Calculated properties

Crystal & Symmetry & Functional & Cell volume per atom [Å³ per atom] & expt. \\
\hline
monoclinic Si$_{2}$Se$_{3}$S & Cm, no. 8 & r²SCAN+rVV10 & 27.2 & - \\
orthorhombic Ca$_{3}$SbP & Pnma, no. 62 & r²SCAN+rVV10 & 30.4 & - \\
monoclinic Ba$_{4}$CuRe$_{2}$O$_{12}$ & C2/m, no. 12 & r²SCAN+U & 13.8 & - \\
monoclinic Sc$_{4}$Bi$_{2}$AsTe & P2/m, no. 10 & r²SCAN+rVV10 & 24.6 & - \\
Ca2Pt7AlAs3 & I-4m2 & r2SCAN & 17.9 & - \\
monoclinic Rb$_{3}$PrTm$_{2}$Se$_{6}$ & C2/m, no. 12 & r²SCAN+rVV10 & 30.4 & - \\
monoclinic Mg$_{2}$NiNb$_{2}$O$_{8}$ & C2/c, no. 15 & r²SCAN+U & 10.9 & - \\
Hf2FeCo & P4/mmm & r2SCAN & 15.7 & - \\
triclinic Mg$_{2}$MnSbO$_{6}$ & P1, no. 1 & r²SCAN+U & 10.6 & - \\
(C4H8O2S2)(C4H6O4) & P-1 & r²SCAN+rVV10 & 8.8 & volume = 9.25 Å³/atom (120 K, diffraction) \\
AsO2 & Pc & r²SCAN+rVV10 & 13.9 & AsO2 (Pnma): volume = 13.63 Å³/atom (diffraction) \\
KCr2ThO8 & C2 & r²SCAN+U & 18.4 & - \\